DFT results

compound & symmetry & case & method & remark & result & measured \\
\hline
PtFe$_{3}$Li$_{3}$O$_{8}$ & R$\bar{3}$m, No. 166 & - & PET-OMat-S (machine-learned potential) & not the ground state & volume per atom 10.3 A^3/atom & - \\
W$_{2}$Se$_{3}$Te & - & free-standing 2D crystal, +3% uniaxial strain in its plane, at right angles to a shortest lattice vector & r2SCAN & doubtful & conduction band minimum below the vacuum level 3.92 eV & - \\
SrEuO$_{2}$ & P2/m, No. 10 & +3.6% uniaxial strain along [001] & LDA & - & density of states within about 0.4 eV of the Fermi energy 0.608 states/eV per atom; spin polarisation near the Fermi level 78.54 %; largest atomic spin magnetic moment 6.705 μB & - \\
GeSi3 & P-4m2 & -1.5% biaxial strain in the (001) plane & GFN1-xTB (tight binding) & - & energy relative to the unstrained structure 4.088 meV atom⁻¹; average in-plane normal stress (+ tensile, − compressive) -1.945 GPa & - \\
ReTaSe$_{4}$ & P$\bar{6}$m2, No. 187 & at 0.5 GPa & PBE+D3(BJ) & - & cell parameter a 3.380 angstrom; lattice constant c 12.21 angstrom; theoretical density 9.389 g/cm^3; average nearest-neighbour interatomic distance 2.551 angstrom; d$_{min}$(Se–first shell) 2.519 angstrom; longest Se–X distance (X = first-shell neighbor) 2.583 angstrom & - \\
GaLi$_{4}$Ni$_{5}$ & P4/m, No. 83 & - & PET-OMat-S (machine-learned potential) & - & volume per atom 11.2 A^3/atom & - \\
Pd$_{3}$As$_{2}$Se$_{2}$ & C2/m, No. 12 & - & PBEsol & - & cell parameter a 11.10 angstrom; lattice constant b 7.993 angstrom; lattice constant c 7.885 angstrom; theoretical density 8.153 g/cm^3; average nearest-neighbour interatomic distance 2.488 angstrom; β (conventional cell) 133.1 deg & - \\
MnP & P63/mmc & - & AM05 & doubtful: it relaxed to a cell whose proportions differ from the given one's by over 8% & formation energy per atom -0.57 eV atom⁻¹ & MnP (phase not stated): formation enthalpy -96.3 kJ/mol (298 K, relative to white phosphorus) \\
MgF$_{2}$ & Imma, No. 74 & started as Imma & PBE & - & cell parameter a 3.905 angstrom; lattice constant b 6.386 angstrom; lattice constant c 8.961 angstrom; theoretical density 1.852 g/cm^3; average nearest-neighbour interatomic distance 1.923 angstrom; shortest Mg nearest-neighbor distance 1.882 angstrom & MgF2 (sellaite, rutile type, P42/mnm): density 3.177 g/cm³ (291 K, X-ray diffraction) \\
MgS & P6$_{3}$mc, No. 186 & - & PBE & without LO-TO splitting & ω$_{max}$(Γ) 409 1/cm & MgS (Fm-3m): highest zone-centre phonon 240 cm⁻¹ (infrared spectroscopy) \\
AlGa$_{3}$O$_{6}$ & R3, No. 146 & - & SCAN & - & calculated smallest direct gap 3.772 eV & Al0.5Ga1.5O3 (alloy, monoclinic beta, C2/m): band gap 5.15 eV (film, XPS energy loss onset) \\
CuAu-I-type Ga$_{2}$AsSb & - & +2% biaxial strain in the (001) plane & PBEsol & - & cell parameter a 4.261 angstrom; lattice constant c 5.785 angstrom; theoretical density 5.314 g/cm^3; average nearest-neighbour interatomic distance 2.550 angstrom; d$_{min}$(Sb–first shell) 2.630 angstrom; longest Sb–X distance (X = first-shell neighbor) 2.630 angstrom & - \\
Al$_{2}$InAs$_{3}$ & P3m1, No. 156 & - & GW (G0W0 from PBE) & - & calculated smallest direct gap 1.568 eV & - \\
Se & Pbam & - & LDA & doubtful & Fermi velocity averaged over the Fermi surface 11.23 10⁵ m/s & - \\
WMoS2Te2 & P-6m2 & - & LDA & - & formation energy per atom -0.52 eV atom⁻¹ & - \\
Ga$_{2}$CoFe & P4/mmm, No. 123 & - & LDA & - & calculated electronic band gap 0.00 eV & - \\